| Crystal | Symmetry | System | expt. | Theory | Computed E$_{g}$ (direct) [eV] |
|---|---|---|---|---|---|
| β-NaS | - | (11$\bar{2}$0) surface, 11.1 Å film | - | HSE06 | 2.419 |
| cubic AsB | F$\bar{4}$3m, cubic | (1 1 0) surface, 20.4 Å film | bulk AsB (zinc blende, F-43m): smallest direct gap = 4.12 eV (300 K, spectroscopic ellipsometry) | HSE06 | 2.284 |